DFT results

r²SCANh run on Y6IrO12 (R-3) finished: largest spin moment on one atom = 1.733 μB
MGGAC run on triclinic Bi₄Rh₃CoP₄ (P1), -3% biaxial strain in the (100) plane finished: calculated band gap = 0.00 eV
r2SCAN meta-GGA run on monoclinic Sn₂Cd₂SiO₈ (C2/m) finished: mean electron effective mass = 0.25 electron masses
r2SCAN meta-GGA run on rhombohedral CdS (R3m) finished: shear modulus (Hill average) = 16.96 GPa, Young's modulus (Hill average) = 46.52 GPa, elastic constant C11 = 85.10 GPa, elastic constant C12 = 51.79 GPa, elastic constant C13 = 44.18 GPa [expt.: CdS (P63mc): Young's modulus 45 GPa; CdS (hexagonal, P63mc): shear modulus 15 GPa (293 K, polycrystal average from single-crystal data)]
DFT (PBEsol) run on orthorhombic Al₂FeSc (Cmcm), no spin finished: density of states within about 0.4 eV of the Fermi level = 0.918 states/eV per atom, energy relative to the ferromagnetic start = 0.00 meV per Fe atom
PBEsol+DMFT run on tetragonal MnTl₂SiS₄ (I-42m), on the lattice of Tl2MnSiSe4 finished: calculated band gap = 1.24 eV
DFT (PBEsol) run on HfCoSi (Pnma), -2% biaxial strain in the (010) plane finished: calculated band gap = 0.00 eV
r2SCAN meta-GGA run on orthorhombic AuV₄ (Fmmm) finished: density of states within about 0.2 eV of the Fermi level = 1.038 states/eV per atom
HISS+SOC run on trigonal HfLi₂F₆ (P-31m), at 6 GPa finished: calculated band gap = 11.11 eV
HSE06@PBE run on tetragonal SiO₂ (I4₁/amd) finished: calculated smallest direct gap = 8.936 eV [expt.: SiO2 (P42/mnm): optical gap 8.75 eV (single crystal, 290 K, optical absorption threshold)]
r2SCAN meta-GGA run on BaCuZn2 (Cmcm), +1% biaxial strain in the (100) plane finished: volume = 23.0 Å³ per atom
DFT (PBEsol) run on tetragonal AlNi₅Co (I4mm) finished: density of states within about 0.2 eV of the Fermi level = 1.247 states/eV per atom, spin polarisation near the Fermi level = -66.27 %, largest spin moment on one atom = 1.682 μB
M06-SX run on tetragonal NiMnBaP₂ (I-4m2) finished: density of states within about 0.2 eV of the Fermi level = 0.203 states/eV per atom
DFT (PBEsol) run on tetragonal ordered Mg₀.₆Hg₀.₄Te (I-4m2) (remark: doubtful) finished: mean electronic relative permittivity = 9.158, long-wavelength refractive index (mean over directions) = 3.026
PET-OMAD-S (machine-learned potential) run on AgCuHgGeTe4 (I-4), -0.8% uniaxial strain along [110] finished: energy relative to the unstrained cell = 0.250 meV/atom, uniaxial stress, positive in tension = -0.333 GPa
DFT-LDA run on Sc2FeCo3 (R-3m), +0.8% biaxial strain in the (0001) plane (remark: doubtful) finished: volume = 12.6 Å³ per atom